Calculated properties

[PBEsol+D3(BJ)] Si3As3N [P63/m, No. 176], (0001) slab, t_film = 3.8 Å: EA = 3.50 eV
[GGA-PBE] rocksalt tantalum monocarbide, (001) slab, t_film = 9.0 Å: N(E) within ~0.2 eV of EF = 0.315 states/eV per atom
[r2SCAN+rVV10] 3R-molybdenum(IV) sulfide [R3m, No. 160], two-dimensional structure, 3L (remark: doubtful): EA = 4.27 eV [lab value: MoS2 (P63/mmc): electron affinity 4 eV]
[r²SCAN] CdHgSe2 [Pmn21]: a-axis lattice constant = 4.365 Å, unit cell dimension b = 8.715 Å, unit cell dimension c = 6.159 Å
[GGA-PBEsol] MgZn2O3 [Cmc21], (110) surface, 9.7 Å film: calculated energy band gap = 1.79 eV [lab value: MgZn2O3 (alloy, P63mc): band gap 3.99 eV (film, optical transmission)]
[GGA-PBE] InGa2AlO6 [R3]: calculated largest energy gap near the Fermi level = 2.394 eV, calculated ε(lowest unoccupied) − ε(highest occupied) = 2.394 eV
[optB88-vdW] SnSiGe2 [P3m1, No. 156], Sb-for-Ge substitution (site 1 of 6), 1 out of 18 (remark: doubtful): total magnetic moment per cell = 0.238 Bohr magnetons, largest on-site spin moment = 0.008 Bohr magnetons
[LDA] CsO2 [I4/mmm], neutral Cs vacancy, under -2% of biaxial strain in the (001) plane, 24-atom cell: N(E) within ~0.4 eV of EF = 1.459 states/eV per atom
[GGA-PBE] hcp cadmium metal [P63/mmc, No. 194], substitutional In, 1 out of 36: ΔE_sub = 0.20 eV
[r²SCAN] Rb2Pd3Se4 [Fddd, No. 70], (010) slab, t_film = 5.5 Å: γ_surf = 0.73 J m-2
[GGA-PBE] Cs3OCl [Pnma, No. 62], (010) slab, t_film = 6.7 Å: γ_surf = 0.13 J m-2
[EAM (force field)] Cu2Al3 [Immm] (remark: doubtful: it relaxed to a cell whose proportions differ from the given one's by over 8%): cell volume per atom = 15.0 Å^3/atom
[vdW-DF-cx] LiMnPO4 [I-4], Cu substituting for Mn, 1 in 5 (remark: doubtful: the moment doesn't fit the electron count, so bands are partly filled on this k-mesh): calculated largest energy gap near the Fermi level = 2.264 eV, calculated ε(lowest unoccupied) − ε(highest occupied) = 0.000 eV
[GGA-PBE] In3AlGaN2As3 [Cm, No. 8], (010) slab, t_film = 5.8 Å: ionization potential (IP) = 4.96 eV
[GGA-PBEsol] MgAg2 [Cmcm, No. 63], (001) slab, t_film = 4.8 Å: average nearest-neighbor distance = 2.816 Å, distance between the top and bottom atomic planes of the slab = 2.663 Å, separation of the closest pair of atoms = 2.798 Å
[PBEsol+D3] BiSb [R3m], (11-20) surface, 6.7 Å film (remark: doubtful: it includes the strain energy of another functional's geometry): γ_surf = 0.73 J m-2
[r²SCAN] c-boron nitride, (110) slab, t_film = 12.8 Å: calculated energy band gap = 3.10 eV [lab value: bulk BN (cubic, F-43m): band gap 6.4 eV]
[PBE+D3(BJ)] alpha-magnesium dichloride, Se-for-Cl substitution, doped with 6.25% selenium and biaxially strained by +2% in the (0001) plane: a-axis lattice constant = 3.689 Å, unit cell dimension c = 17.27 Å, average distance from the dopant site to its 3 nearest neighbors = 2.592 Å, volume change per atom = -0.402 %
[GGA-PBEsol] NiAl5 [P2/m, No. 10], (001) slab, t_film = 19.4 Å (remark: doubtful: the cells may differ in a second way, such as a distortion that only some of them made, so their differences needn't come from the stated change): γ_surf = 0.91 J m-2
[HSE] Bi2Sb4Te5Se4, two-dimensional structure (remark: doubtful: it includes the strain energy of another functional's geometry): ΔE_mix vs. isostructural 2D Bi2Sb4Te9 and 2D Bi2Sb4Se9 = 11.49 meV atom⁻¹
[GGA-PBEsol] FeCSe3 [R-3c, No. 167], B-for-C substitution, 1 out of 6: a-axis lattice constant = 5.769 Å, unit cell dimension c = 16.68 Å, average distance from the dopant site to its 3 nearest neighbors = 1.929 Å, volume change per atom = -0.019 %
[GGA-PBE] VSi3C4 [P3m1, No. 156], neutral Si vacancy (site 2 of 3), periodic cell with 32 atoms: N(E) within ~0.4 eV of EF = 0.305 states/eV per atom, spin polarization near the Fermi level = 14.82 %, total magnetic moment per cell = 1.908 Bohr magnetons, largest on-site spin moment = 0.339 Bohr magnetons
[r²SCAN] AuCuSn2 [Imm2], (010) surface, 10.5 Å film: N(E) within ~0.2 eV of EF = 0.481 states/eV per atom
[GGA-PBE] antifluorite lithium sulphide [Fm-3m, No. 225]: cell volume per atom = 15.5 Å^3/atom [lab value: volume 15.62 Å³/atom (diffraction)]